DFT results

HSE06 predicts that ordered Mg0.4Cd0.6S (space group I-4m2) has a theoretical Eg (direct) of 2.904 eV. HSE06 predicts that the (100) surface of Na5GaGe2 (space group P21/m) (11.1 Å film) (remark: doubtful: the gap is so narrow that the bands may be crossed or inverted) has a theoretical Eg (direct) of 0.666 eV. HSE12 gives a sheet of ordered Sn0.6Ge0.4Se2 (space group C2/m) (2 layers) a theoretical Eg (direct) of 1.111 eV. LDA gives a (100) slab of Cl5 Cs2 Tl3 (space group C2/m) (20.0 Å film) a theoretical Eg (direct) of 2.859 eV. HSE03 predicts that the (010) surface of K2AgAuS2 (space group C2/m) (9.5 Å film) has a theoretical Eg (direct) of 2.759 eV. HSE06 predicts that a (100) slab of Ag1 Cs3 F4 (space group Immm) (4.0 Å film) has a theoretical Eg (direct) of 3.683 eV. Experimentally, SnS1.2Se0.8 (alloy, P-3m1) has an optical gap of 1.71 eV (300 K, piezoreflectance). HISS gives ordered SnS1.2Se0.8 (space group C2/m) a theoretical Eg (direct) of 2.040 eV. HSEsol gives a sheet of BaSeS (space group Cmcm) (3 layers) a theoretical Eg (direct) of 2.029 eV.